Calculated properties

Compound  Space group  Method  Result  measured
HfZrN2  P4/mmm  PBEsol  density 10.69 g/cm³; average distance from each atom to its closest neighbor 2.261 angstrom; average distance from Zr to its 6 nearest neighbors 2.261 angstrom; average distance from Hf to its 6 nearest neighbors 2.261 angstrom  -
L12 TaRh3  Pm-3m  PBEsol  density 14.29 g/cm³; average distance from each atom to its closest neighbor 2.720 angstrom; cell parameter a 3.846 angstrom; average distance from the Rh site to its 12 nearest neighbors 2.720 angstrom  a = 3.86 Å
YScN2  P4/mmm  PBEsol  density 5.232 g/cm³; average distance from each atom to its closest neighbor 2.338 angstrom; average distance from Sc to its 6 nearest neighbors 2.342 angstrom; average distance from Y to its 6 nearest neighbors 2.342 angstrom  -
NaGe3  Pm-3m  PBEsol  density 5.292 g/cm³; average distance from each atom to its closest neighbor 2.990 angstrom; cell parameter a 4.228 angstrom; average distance from the Ge site to its 12 nearest neighbors 2.990 angstrom  -